Computed values

Calculations on CsSrCO3F (space group P-6m2) (-0.75% biaxial strain in the (11-20) plane) with r²SCAN+D3(BJ)-ATM yield a volume of 17.3 Å³ per atom.
Calculations on La2CdSi2 (space group Immm) with PET-OMAD-S (machine-learned potential) yield a volume of 23.6 Å³ per atom.
Calculations on Rb3K3Hg3TeSe2 (space group Imm2) with PET-OMAD-S+D3(BJ) (machine-learned potential) yield a volume of 30.7 Å³ per atom.
With HSE06 hybrid DFT, we obtain for RbNaMg2As2 (space group P4mm) a volume of 27.2 Å³ per atom.
With HSE06 hybrid DFT, we obtain for Nb3Pd2 (space group I4/mmm) (+3% biaxial strain in the (001) plane) a volume of 17.0 Å³ per atom.
With MACE-MPA-0 (machine-learned potential), we obtain for VRu2 (space group Immm) (-1.6% biaxial strain in the (100) plane) a volume of 13.6 Å³ per atom.
With optB86b-vdW, we obtain for Pt5In (space group P-62m) a volume of 16.1 Å³ per atom.
With MS-PBEl, we obtain for IrCoZnGa (space group F-43m) a volume of 12.7 Å³ per atom.
Calculations on CsCo2P2 (space group I4/mmm) with HSE06 hybrid DFT yield a volume of 19.2 Å³ per atom.
Experiment gives unstrained InN (P63mc) a volume of 15.39 Å³/atom (diffraction). With rSCAN, we obtain for rock-salt indium(III) nitride (-2.4% biaxial strain in the (110) plane) a volume of 12.2 Å³ per atom.
Calculations on MgNiO2 (space group P4/mmm) with BLYP yield a volume of 9.7 Å³ per atom.
Calculations on Ba2CaTaS6 (space group C2/m) with GGA-PBEsol yield a volume of 24.7 Å³ per atom.